Computed values

SrTl2SnCl6 (space group R3), Br substituting for Cl (site 2 of 2), 1 in 18 by HSE06 → computed largest eigenvalue gap in the neighborhood of the Fermi level 4.282 eV, computed E_gap (HOMO-LUMO) 4.282 eV
trigonal ScIn2N3 (space group No. 164) by HSE06 → computed largest eigenvalue gap in the neighborhood of the Fermi level 2.259 eV, computed E_gap (HOMO-LUMO) 2.259 eV
tetragonal BaAg2F8 (space group No. 97), neutral vacant Ag site, periodic cell with 33 atoms by HSE06 (remark: doubtful) → computed largest eigenvalue gap in the neighborhood of the Fermi level 2.217 eV
monoclinic InSeO3F (space group No. 11) by HSE06 → computed largest eigenvalue gap in the neighborhood of the Fermi level 4.410 eV, computed E_gap (HOMO-LUMO) 4.410 eV
tetragonal BaCu2O2 (space group No. 141), Ti substituting for Ba, 10% Ti substitution by r2SCAN (remark: doubtful: the moment doesn't fit the electron count, so bands are partly filled on this k-mesh) → computed largest eigenvalue gap in the neighborhood of the Fermi level 1.101 eV, computed E_gap (HOMO-LUMO) 0.000 eV
tetragonal ordered Cd0.5Zn0.5I2 (space group No. 115), neutral vacant Zn site, periodic cell with 24 atoms by DD-PBE0 (remark: doubtful) → computed largest eigenvalue gap in the neighborhood of the Fermi level 2.089 eV
trigonal TlGeSbBr6 (space group No. 149) by HSE06 → computed largest eigenvalue gap in the neighborhood of the Fermi level 2.511 eV, computed E_gap (HOMO-LUMO) 2.511 eV
rhombohedral MgTe (space group No. 160), Cl substituting for Te (site 3 of 3), on 1 of 12 sublattice sites by RS-DDH → computed largest eigenvalue gap in the neighborhood of the Fermi level 2.367 eV, computed E_gap (HOMO-LUMO) 0.000 eV; vs expt.: undoped MgTe (F-43m): band gap 3.6 eV
monoclinic RbGaP (space group No. 12), Te substituting for P, on 1 of 12 sublattice sites by HSE06 → computed largest eigenvalue gap in the neighborhood of the Fermi level 0.699 eV, computed E_gap (HOMO-LUMO) 0.000 eV
Ba2LaRuO6 (space group R-3) by HISS (remark: not the ground state) → computed largest eigenvalue gap in the neighborhood of the Fermi level 3.266 eV, computed E_gap (HOMO-LUMO) 3.266 eV, maximum atom-resolved spin moment 2.014 μ_B; vs expt.: Ba2LaRuO6 (P-1): ordered moment 1.96 μB (powder, for Ru, neutron diffraction)
monoclinic ordered Mg0.375Cd0.625Se (space group No. 6), As substituting for Se (site 6 of 6), on 1 of 16 sublattice sites by AM05 → computed largest eigenvalue gap in the neighborhood of the Fermi level 0.987 eV, computed E_gap (HOMO-LUMO) 0.136 eV
InGa4AlP6 (space group C2), Sn substituting for In, 1 in 4 by PBEsol → computed largest eigenvalue gap in the neighborhood of the Fermi level 1.461 eV, computed E_gap (HOMO-LUMO) 0.000 eV